## tetragonal bismuth oxybromide [P4/nmm]
r²SCAN+D4 results
ε_s: 48

## TlAs4O6N3 [P6/mmm]
r²SCAN+rVV10 results
ε_s: 12

## V2ScK2RbO8 [P-3m1]
DFT-r2SCAN results
ε_s: 11

## CuKSe [P63/mmc]
DFT-r2SCAN results
ε_s: 10

## ordered Cs1.5Na1.5LuF6 [Ia-3d]
DFT-r2SCAN results
ε_s: 5

## VMgLiO4 [Cmcm]
DFT-r2SCAN results
ε_s: 9
experimental value: static permittivity = 9.1 (microwave dielectric measurement)

## BeBiF5 [P1]
r²SCAN+rVV10 results
ε_s: 11

## KGe5As5P2 [P21/c]
r²SCAN+rVV10 results
ε_s: 11

## KSbS2 [C2/c]
r²SCAN+rVV10 results
ε_s: 15

## Pb2TlTe2Br [I4/mmm]
r²SCAN+rVV10 results
ε_s: 115

## NiSi5P4 [I-4]
r²SCAN+rVV10 results
ε_s: 18

## Mg2Li2TeO6 [C2/m]
DFT-r2SCAN results
ε_s: 12

## LiScC2N4 [C2/m]
DFT-HSE06 results
ε_s: 14

## PtGeSe [P213]
DFT-r2SCAN results
ε_s: 26

## NiP8 [P1]
DFT-r2SCAN results
ε_s: 21

## Ga8S9 [P-3m1]
DFT-r2SCAN results
ε_s: 9

## CdC2O4 (cadmium oxalate) [P21/c]
DFT-r2SCAN results
ε_s: 7

## AgNa2As [Cmcm]
r²SCAN+rVV10 results
ε_s: 16

## NbTiNdO6 [P21/c]
DFT-r2SCAN results
ε_s: 80
experimental value: NbTiNdO6 (aeschynite, Pnma): static permittivity = 52 (ceramic, at microwave frequency)

## KBO2 (potassium metaborate) [R-3m]
DFT-HSE06 results
ε_s: 4

## LiCN2H [R3]
DFT-r2SCAN results
ε_s: 5

## NaAuF4 (sodium tetrafluoroaurate) [P4/mcc]
DFT-r2SCAN results
ε_s: 5

## PdSiSe [Pca21]
r²SCAN+rVV10 results
ε_s: 28

## RaSrHf2O6 [Cmcm]
DFT-r2SCAN results
ε_s: 53